First-principles data

r²SCAN run on ScPtGa₄ (Cmcm), non-spin-polarized finished: formation energy = -0.61 eV per atom
r²SCAN run on Ca₂MgAu₃P₃ (P6₃/mmc) finished: formation energy = -0.80 eV per atom
r²SCAN run on Sr₃BiI₃ (R-3c) finished: bulk modulus = 18 GPa
PBEsol run on ZrTi₂Ru (P4/nmm) finished: net magnetic moment = 0.00 μB per atom
PBE run on RbGeCl3 (P21/m) finished: calculated least direct gap = 3.78 eV [measured: optical gap = 3.9 eV (powder, UV-visible absorption edge)]
r²SCAN run on TlBI₄ (I-4) finished: net magnetic moment = 0.00 μB per atom
r²SCAN+rVV10 run on Tl₄CdI₆ (P4/mnc) finished: volume = 36.5 Å³ per atom [measured: volume = 37.19 Å³/atom (293 K, diffraction)]
PBE run on LiAl (P63/mmc) finished: formation energy = -0.09 eV per atom [measured: LiAl (Fd-3m): formation enthalpy = -48.6 kJ/mol, or -0.252 eV/atom (experimental value quoted from Barin's thermochemical tables)]
r²SCAN run on B2 ScCu finished: density = 5.32 g/cm³, energy above competing phases = -44 meV/atom, cohesive energy = 4.23 eV/atom, states at Fermi level = 0.62 per eV per atom
G0W0 from r²SCAN, before the exciton run on KZnP (P6₃/mmc) finished: calculated band gap by G0W0, before the exciton = 1.89 eV
r²SCAN+rVV10 run on Cs₂Tl₃I₅Br₂ (Pmmm) finished: calculated band gap = 1.48 eV
HSE06 run on PbFCl-type SrIF finished: calculated least direct gap = 5.47 eV
r²SCAN+rVV10 run on CuMn2Se3 (Cmc21) finished: calculated band gap = 0.00 eV
r²SCAN+U+rVV10 run on K3Fe2Cl9 (Cm) finished: largest atomic moment = 3.97 μB, magnetisation = 0.00 T, lead of parallel spins over the best other order = -59.7 meV per magnetic atom
r²SCAN+rVV10 run on Na3SeS2 (P-62m) finished: formation energy = -0.98 eV per atom
PBE run on Cu₂CrO₄ (I4₁/amd) finished: volume = 13.8 Å³ per atom
r²SCAN+rVV10 with independent particles and HSE06's gap, at long wavelengths run on Pb₂InBr₅ (I4/mcm), gap: HSE06, wavelength: 589, thickness: 500 finished: long-wave refractive index by independent particles = 2.41, long-wave birefringence by independent particles = 0.057
r²SCAN run on KRuO3 (P63/mmc) finished: density = 4.97 g/cm³, cohesive energy = 4.55 eV/atom
PBE run on Pd₉In (P4/mmm) finished: net magnetic moment = 0.00 μB per atom
r²SCAN run on Cs₂Li₂Pb₅ (Amm2) finished: volume = 40.6 Å³ per atom
r²SCAN run on NaWSbO6 (P21) finished: calculated least direct gap = 2.99 eV
HSE06 run on TlSbO₃ (Fd-3m) finished: calculated band gap = 0.73 eV
r²SCAN run on Li₃CuTe₂ (I-42d) finished: calculated least direct gap = 2.11 eV
r²SCAN run on NpIr₃ (Pm-3m) finished: formation energy = -0.51 eV per atom